[r²SCAN] Sr2Mn2OSe2F2 in I4/mmm: formation energy = -2.58 eV/atom
[r²SCAN] TmAgZn in Pnma (remark: 4f moments left out): net magnetic moment = 0.00 μB/atom
[r²SCAN] RuTe2 in Pa-3: volume = 22.3 Å³/atom; vs measured: volume = 21.75 Å³/atom (diffraction)
[r²SCAN] monoclinic Sr2(CO3)(SeO3) in Pm, no. 6: volume = 14.2 Å³/atom
[r²SCAN] orthorhombic Li3AuO2 in Fmmm, no. 69: net magnetic moment = 0.00 μB/atom
[PBEsol] KAgI2 in I4/mcm: volume = 33.0 Å³/atom
[r²SCAN+rVV10] Ti2CSb2 in P-3m1: highest plasma frequency of any direction = 5.96 eV, mean plasma frequency within the layers = 5.96 eV
[r²SCAN, of the electrons alone] triclinic TlGe3AsSe5 in P1, no. 1: birefringence = 0.133, refractive index = 2.980
[r²SCAN] K4OCl2 in I4/mmm: volume = 29.4 Å³/atom
[r²SCAN, from the optical spectrum] tetragonal PdIn3 in P4/mmm, no. 123: plasma energy of the free electrons = 7.92 eV
[r²SCAN] Nb2AlSb3 in P-4m2: resistivity at 300 K of a square wire 8 nm wide in r2SCAN = 98.9 μΩ cm
[r²SCAN+rVV10] monoclinic TlSbS2 in Cm, no. 8: net magnetic moment = 0.00 μB/atom
[PBEsol] tetragonal Mg2AlSi3 in P4/mmm, no. 123: computed band gap = 0.00 eV
[r²SCAN] ThCoIn5 in P4/mmm: bulk modulus = 75 GPa
[r²SCAN+rVV10] tetragonal CaCuSbF in P4/nmm, no. 129: volume = 18.4 Å³/atom
[r²SCAN] BaPd2As2 in P4/mmm: phonon-limited resistivity at 300 K = 27.6 μΩ cm